{"compound": "BaPbTi2O6", "space_group": "Amm2", "system": "at the lattice parameters of BaPbSn2O6", "method": "GGA-PBEsol", "mean distance to the nearest neighbour [Å]": 2.023, "mean distance from the Ti site to its 6 nearest neighbours [Å]": 2.069}
{"compound": "InGaAsP", "space_group": "Pmm2", "method": "GGA-PBEsol", "bulk modulus [GPa]": 67}
{"compound": "CdZnSe2", "space_group": "P3m1", "system": "+1.5% uniaxial strain along [0001]", "method": "GLLB-SC", "theoretical smallest direct gap [eV]": 1.518, "observed": "unstrained CdZnSe2 (alloy, F-43m): band gap 2.1 eV (experimental value quoted from Adachi's 2009 compilation)"}
{"compound": "Cu2Cd3P10", "space_group": "R3m", "system": "+1% uniaxial strain along [1-100]", "method": "GGA-PBE", "remark": "doubtful", "mean electron effective mass [electron masses]": 0.23}
{"compound": "ordered In1.5Ga0.5O3", "space_group": "R3", "method": "r2SCAN0", "theoretical band gap [eV]": 4.1}
{"compound": "TiPdGe2", "space_group": "Pmn21", "method": "GGA-PBEsol", "density of states within about 0.2 eV of the Fermi level [states/eV per atom]": 0.351}
{"compound": "LiI", "space_group": "Fm-3m", "system": "-3% biaxial strain in the (001) plane", "method": "GW (G0W0 from PBE)", "theoretical band gap [eV]": 5.8, "observed": "unstrained LiI (Fm-3m): band gap 6.4 eV"}
{"compound": "Hg3S2Se", "space_group": "P-3m1", "method": "GGA-PBEsol", "density [g/cm³]": 9.717, "mean distance to the nearest neighbour [Å]": 2.754, "lattice constant a [Å]": 3.910, "lattice constant c [Å]": 9.617, "mean distance from the Hg site to its 6 nearest neighbours [Å]": 2.769}